First-principles data

When CaRuP (#129) is calculated with DFT-PBEsol, the cell volume per atom is 18.3 Å³/atom.
When YIrAl (#189) is calculated with DFT (r2SCAN), the cell volume per atom is 19.1 Å³/atom.
We ran DFT (LDA) on Sr2CdSi (#38) and found that its cell volume per atom is 29.6 Å³/atom.
When W5NbRh2 (#115) is calculated with DFT (r2SCAN), the cell volume per atom is 15.7 Å³/atom.
When NbRuIrCo (#47) (external pressure of 6 GPa) is calculated with DFT (LDA), the cell volume per atom is 13.2 Å³/atom.
When RbAgTe (#187) is calculated with DFT (LDA), the cell volume per atom is 31.8 Å³/atom.
We ran MS1 on Hf2Rh (#164) and found that its cell volume per atom is 17.9 Å³/atom.
When AlIn3P2AsSb (P1) (+2% uniaxial strain along [010]) is calculated with DFT-PBEsol, the cell volume per atom is 26.9 Å³/atom.
In the lab, LaZn4 (Cmcm) shows a volume of 20.01 Å³/atom (296 K, diffraction). When LaZn4 (#139) is calculated with PET-OMat-S (machine-learned potential), the cell volume per atom is 19.6 Å³/atom.
We ran DFT (r2SCAN) on ordered Ba0.25Sr0.75HN (#44) and found that its cell volume per atom is 15.8 Å³/atom.
We ran hybrid DFT (HSE06) on Y6Zn3AlGa2 (#71) (under uniaxial strain of +3.6% in the [001] direction) and found that its cell volume per atom is 23.5 Å³/atom.
As measured, Ta2Se (P4/nmm) has a volume of 18.67 Å³/atom (diffraction). We ran HSE06+D3(BJ) on Ta2Se (#129) and found that its cell volume per atom is 17.2 Å³/atom.
When ordered In0.5Al0.5S (#140) is calculated with SG4, the cell volume per atom is 21.8 Å³/atom.
When ScVO4 (I41/amd) at ambient pressure is measured, the volume is 11.79 Å³/atom (296 K, diffraction). When zircon-type scandium orthovanadate (#141) (external pressure of 6 GPa) is calculated with DFT (r2SCAN), the cell volume per atom is 11.3 Å³/atom.
When GaAl5P5As (#8) is calculated with SCAN+rVV10, the cell volume per atom is 20.7 Å³/atom.
When BaSr2Ga3 (#2) is calculated with SOGGA11, the cell volume per atom is 40.9 Å³/atom.
We ran PET-OMat-S (machine-learned potential) on Sb2Te5 (#43) (remark: doubtful: it relaxed to a cell whose proportions differ from the given one's by over 8%) and found that its cell volume per atom is 47.4 Å³/atom.
When LiTaO2 (#194) is calculated with DFT-PBEsol, the cell volume per atom is 9.4 Å³/atom.
We ran SevenNet-l3i5 (machine-learned potential) on Sr5LaMg2Ag4 (#139) and found that its cell volume per atom is 32.4 Å³/atom.
When RhNiZn2 (#123) is calculated with SOGGA, the cell volume per atom is 12.3 Å³/atom.
When TiW3N4 (#187) is calculated with r²SCAN-L, the cell volume per atom is 10.1 Å³/atom.
When stannite Ag2ZnGeS4 is calculated with PET-OMat-S (machine-learned potential), the cell volume per atom is 22.0 Å³/atom.
We ran optB88-vdW on IrRhAl2 (Fm-3m) and found that its cell volume per atom is 13.8 Å³/atom.
We ran hybrid DFT (HSE06) on CdHfAs2 (#166) and found that its cell volume per atom is 21.8 Å³/atom.
When Pb3SeTe2 (#71) is calculated with DFT-PBEsol, the cell volume per atom is 31.7 Å³/atom.
When HfTa3C4 (#221) is calculated with DFT (LDA), the cell volume per atom is 10.9 Å³/atom.
We ran SOGGA on AgHg2InS4 (#121) (under uniaxial strain of +3% in the [001] direction) and found that its cell volume per atom is 24.4 Å³/atom.
When Mo2Ru3Ni (#156) is calculated with DFT (r2SCAN), the cell volume per atom is 13.8 Å³/atom.
When NiCoO2 (#166) (+2.4% equibiaxial strain in (0001)) is calculated with DFT (r2SCAN), the cell volume per atom is 9.8 Å³/atom.
We ran SevenNet-0 (machine-learned potential) on Sr2AgGa3 (#187) and found that its cell volume per atom is 26.8 Å³/atom.
When VTl2F4 (#139) (+0.8% equibiaxial strain in (001)) is calculated with hybrid DFT (HSE06), the cell volume per atom is 17.9 Å³/atom.
When ordered Sn0.25Si0.25Ge0.5 (#156) is calculated with GFN1-xTB (tight binding), the cell volume per atom is 25.5 Å³/atom.